Simulation summary

Crystal & Symmetry & System & Method & Result & experiment \\
\hline
Li6SiMoO8 & Pm & +1.5% biaxial strain in the (001) plane & PBE & a 5.087 Å; lattice parameter b 6.440 Å; c 5.411 Å; mass per unit volume 2.751 g cm⁻³; average nearest-neighbor distance ⟨dNN⟩ 1.796 Å; shortest Si–X distance (X in the first shell) 1.659 Å & - \\
Hf2WVO8 & Cmmm & - & r2SCAN & a 6.710 Å; lattice parameter b 6.764 Å; c 6.280 Å; mass per unit volume 8.387 g cm⁻³; average nearest-neighbor distance ⟨dNN⟩ 1.975 Å; shortest Hf–X distance (X in the first shell) 2.024 Å & - \\
Zr3Ge3N8 & R3 & - & PBE & a 10.09 Å; c 6.556 Å; mass per unit volume 5.199 g cm⁻³; average nearest-neighbor distance ⟨dNN⟩ 1.918 Å; shortest N–X distance (X in the first shell) 1.856 Å; distance from N to its farthest first-shell neighbor 2.094 Å & - \\
MgTl2C2 & P-3m1 & - & rev-vdW-DF2 & a 3.673 Å; c 7.264 Å; mass per unit volume 8.941 g cm⁻³; average nearest-neighbor distance ⟨dNN⟩ 2.395 Å & - \\
WTiO4 & Cmmm & - & PBE & a 6.685 Å; lattice parameter b 6.925 Å; c 2.875 Å; mass per unit volume 7.378 g cm⁻³; average nearest-neighbor distance ⟨dNN⟩ 1.992 Å & - \\
In2GaBN4 & Pm & - & PBEsol & a 5.101 Å; lattice parameter b 3.199 Å; c 5.705 Å; mass per unit volume 6.534 g cm⁻³; average nearest-neighbor distance ⟨dNN⟩ 1.807 Å; interaxial angle β in the conventional cell 90.73 deg & - \\
CaAg & Cmcm & - & r2SCAN & a 4.086 Å; lattice parameter b 11.32 Å; c 4.645 Å; mass per unit volume 4.573 g cm⁻³; average nearest-neighbor distance ⟨dNN⟩ 3.016 Å & a = 4.08, b = 11.48, c = 4.65 Å (diffraction, on the paper's own axes) \\
Cs2Mn3SiF12 & R-3m & - & PBE+U & a 7.589 Å; c 18.50 Å & - \\